tetragonal Nd2S2Te [I4/mmm]; HSE; calculated band gap 1.09 eV
monoclinic Rh3Cu7 [Cm]; r²SCAN; formation energy 0.05 eV/atom
HfCrN [P4/nmm], +2% uniaxial strain along [001]; r²SCAN; density of states within about 0.2 eV of the Fermi level 0.454 states/eV per atom; energy relative to the unstrained cell 4.869 meV/atom; uniaxial stress, positive in tension 7.001 GPa
Kr [P63/mmc], +1% uniaxial strain along [1-100]; SevenNet-0+D3(BJ) (machine-learned potential) (remark: without LO-TO splitting); highest zone-center phonon 45 cm-1
rhombohedral CdAl4Sb4Te [R3m]; SCAN+rVV10; hole mass (harmonic mean over directions) 0.213 m_e
tetragonal Sr3Ge2O7 [I4/mmm]; vdW-DF2; calculated band gap 1.64 eV
rhombohedral MoCo [R-3m]; LDA (remark: not the ground state); density of states within about 0.2 eV of the Fermi level 1.170 states/eV per atom; mean Fermi velocity 4.420 10⁵ m/s; largest spin moment on one atom 0.000 μB
hexagonal TaW3Se8 [P-6m2]; r2SCAN+rVV10; volume 21.1 Å³/atom
Ba3V2O8 [R-3m], +2% biaxial strain in the (0001) plane; SCAN+rVV10; calculated band gap 4.21 eV [expt.: unstrained Ba3V2O8 (R-3m): band gap 3.57 eV (powder, UV-vis diffuse reflectance)]
TiN2O6F2 [P-3m1]; HSE06+D3; calculated band gap 3.01 eV
Mo2HfPtSe8 [P2/m], at 2 GPa; LDA; density of states within about 0.4 eV of the Fermi level 0.628 states/eV per atom
monoclinic Sn7C [Pm]; r²SCAN; density 5.900 g/cm³; mean distance to the nearest neighbour 2.528 Å; lattice constant a 7.214 Å; lattice constant b 4.339 Å; lattice constant c 7.580 Å; β of the conventional cell 90.30 °
Ni2In-type MnFeGe, +3% uniaxial deformation along [1-100]; BEEF-vdW; density of states within about 0.2 eV of the Fermi level 0.708 states/eV per atom; spin polarisation near the Fermi level -10.56 %; largest spin moment on one atom 2.839 μB
USbBi [P4/nmm]; SCAN+rVV10; magnetic moment 0.00 μB/atom
orthorhombic Cs2UO4 [Cmmm]; GGA-PBEsol; lowest optical phonon at the zone centre (negative if imaginary) 37.99 cm⁻¹; mean electronic relative permittivity 3.071; long-wavelength refractive index (mean over directions) 1.752
tetragonal Fe2Co3Cu3 [P-4m2], -2% uniaxial deformation along [110]; EAM (force field); energy relative to the unstrained cell 2.163 meV/atom; uniaxial stress, positive in tension -3.175 GPa
monoclinic Ag2AlGaGeO6 [C2]; r²SCAN; hole mass (harmonic mean over directions) 2.003 m_e; median energy of the optical transitions 8.307 eV
tetragonal VFeCoGe [P4mm]; GGA-PBEsol; bulk modulus 222 GPa
HfZrIrCo [F-43m]; GGA-PBEsol (remark: not the ground state); magnetic moment 0.26 μB/atom
CoCu [P3m1]; LDA; orbital moment of the most magnetic element 0.083 μB
monoclinic WCo2 [C2/m], pressurized to 12 GPa; r²SCAN; lattice constant a 7.993 Å; lattice constant b 3.543 Å; lattice constant c 5.080 Å; density 14.59 g/cm³; mean distance to the nearest neighbour 2.462 Å; shortest distance from W to its first shell of neighbours 2.439 Å
hexagonal Hf3Zr3CoBi2 [P-62m]; SevenNet-l3i5 (machine-learned potential); elastic constant C44 44.33 GPa; Poisson's ratio (Hill average) 0.371; longitudinal speed of sound in a polycrystal 3.794 km/s; transverse speed of sound in a polycrystal 1.717 km/s; elastic Debye temperature 205.7 K
tetragonal Ta2Ag9Ni [I4/mmm], I4/mmm-ordered, unlike-pair fraction 67%; r²SCAN (remark: doubtful); magnetic moment 0.22 μB/atom
monoclinic Zn2HgSe2Te [Cm]; Stillinger-Weber (force field); volume 26.3 Å³/atom